Sc4AsTeSeS [Imma], Imma order with 100% unlike pairs | BEEF-vdW | DOS near EF (about ±0.4 eV) 0.498 states/eV per atom | E − E(P2/m ordering) 7.520 meV/atom
RbMg4Sb3 [P4/mmm], +1% uniaxial strain along [001] | r2SCAN+D4 | theoretical energy gap 1.18 eV
Co4InNi [P-6m2] | PET-OMat-S (machine-learned potential) | bulk modulus B 145 GPa
ordered ScSb0.5As0.5 [R-3m] | PBEsol | DOS near EF (about ±0.2 eV) 0.199 states/eV per atom | mean Fermi velocity ⟨vF⟩ 6.632 10⁵ m/s | Hill-averaged shear modulus GH 44.47 GPa | E_VRH 112.9 GPa | C11 134.5 GPa | C12 45.28 GPa
calcite-type indium orthoborate, +2% uniaxial strain along [1-100] | PBEsol | average volume per atom 10.5 Å³ per atom [lab value: unstrained InBO3 (R-3c): volume = 10.36 Å³/atom (296 K, diffraction)]
FeCo2Ni9 [P4/mmm], at 4 GPa | PBEsol | theoretical energy gap 0.00 eV
SrHfP2O8 [P-3m1] | LAK | theoretical min. direct gap 5.075 eV
TaVO5 [Pmc21], +4.5% biaxial strain in the (001) plane, other dimensions held | PBEsol | theoretical energy gap 1.41 eV
Pr2O3 [P-3m1], -3.6% biaxial strain in the (11-20) plane, other dimensions held | PBEsol | DOS near EF (about ±0.2 eV) 2.186 states/eV per atom | spin polarization near the Fermi level 100 % | maximum spin magnetic moment on a single atom 1.840 μB | elastic strain energy 36.53 meV/atom | mean biaxial stress (tension positive) -11.80 GPa
Mg2NiGaO6 [R3] | SevenNet-l3i5 (machine-learned potential) | bulk modulus B 157 GPa
rubidium perrhenate [I41/a], +2% biaxial strain in the (100) plane | HSE06 | theoretical energy gap 5.82 eV
SO2 [Aea2], -0.8% uniaxial strain along [100] | rev-vdW-DF2 (remark: doubtful: two programs disagree under rev-vdW-DF2) | average volume per atom 17.2 Å³ per atom [lab value: unstrained SO2 (Aea2): volume = 18.45 Å³/atom (143 K, diffraction)]
Pb2Se3 [R-3c] | r²SCAN (remark: doubtful: the cell's symmetry or starting geometry may have kept it from a lower structure) | DOS near EF (about ±0.2 eV) 0.843 states/eV per atom
FePd4Mn4 [C2/m] | HSE06 (remark: not the ground state) | theoretical energy gap 0.00 eV
Zn4AtI7 [Cm] | rVV10 (remark: doubtful) | average electron effective mass 0.36 m0
Mg5Y3 [I4/mmm], on the lattice of Mg5Sc3 | PBEsol | DOS near EF (about ±0.2 eV) 0.770 states/eV per atom